Calculated properties

A15 Nb3Al by r2SCAN → mean atomic volume 17.4 Å^3/atom
In2Te3 in Imm2 by HSE06 → formation enthalpy -0.44 eV/atom; vs lab value: In2Te3 (ZnS type, F-43m): formation enthalpy = -199 kJ/mol (298 K)
calcite-type CdCO3 by B3LYP → mean atomic volume 11.9 Å^3/atom; vs lab value: volume = 11.39 Å³/atom (diffraction)
defect chalcopyrite ZnGa2S4 by PBE0 → formation enthalpy -0.88 eV/atom